Calculated properties

compound	symmetry	measured	theory	static dielectric constant
InScS3	Cmc2_1	-	r²SCAN+rVV10	12
RbNb3O12Te2	Pbcm	-	r²SCANh	21
SrZn2O3	Cmc21	-	r²SCAN0	9
Sn2MgO5	Cmcm	-	r²SCANh	9
V3KO7	C2/m	-	r²SCAN, with HSE06's ε∞	11
ZnInAlSe4	I-4	-	DFT-r2SCAN	9
inverse spinel SnZn2O4	Imma	-	r²SCANh	10
stannite-type GaZn2CuS4	-	-	DFT-HSE06	8
Sr2Nb2O7	Cmc21	static permittivity 42 (at 100 kHz)	r²SCANh	46
Fe2O2(TeO3)	P21/c	-	r²SCAN+U, with HSE06's ε∞	17
Sc3Al5O12	Ia-3d	-	HSE06+D3	15
V2CaKF9	C222_1	-	r²SCAN+U, with PBEsol+U's ε∞	9
BeAg2SiS4	I-4	-	r²SCAN+rVV10	8
Ta2ZnBa3O9	P-3m1	static permittivity 30 (complex perovskite, ceramic, at 12 GHz)	DFT-r2SCAN	36
X2-Sc2SiO5	C2/c	-	DFT-r2SCAN	13
Mn3Na4Sb2O10	P-1	-	r²SCAN+U, with HSE06's ε∞	19
Na2UO4	Pbam	-	DFT-r2SCAN	10
ZrHf3O8	P1	-	DFT-r2SCAN	18
Ta2Sr4O9	P-3c1	Ta2Sr4O9 (phase not stated): static permittivity 38 (ceramic, at microwave frequency)	r²SCANh	13
NbAlSr2O6	Fm-3m	static permittivity 18.7 (polycrystal, 90 K, capacitance bridge)	r²SCAN0	24
AgC3N4H2	Pna21	-	DFT-r2SCAN	5
La2PbBr2	P-3m1	-	HSEsol	23
AlGeSe3	P-31m	-	r²SCAN+D4	12
CdAg2SiTe4	I-4	-	r²SCAN+rVV10	11
chalcopyrite SnBeAs2	-	-	r²SCANh	12
V2CoMg2O8	Cmce	-	r²SCAN+U, with HSE06's ε∞	9
Gd2SiO5	P21/c	-	r²SCAN, with HSE06's ε∞	14
SnHgRb2Te4	I-42m	-	HSEsol	11
wurtzite-stannite ZnCu2GeS4	Pmn2_1	-	r²SCANh	9
Mg6SiO8	Fm-3m	-	r²SCANh	8
LiZnP	F-43m	static permittivity 9.6 (zincblende)	HSEsol	14
cubic Mg2Ge	-	static permittivity 21.7	DFT-r2SCAN	19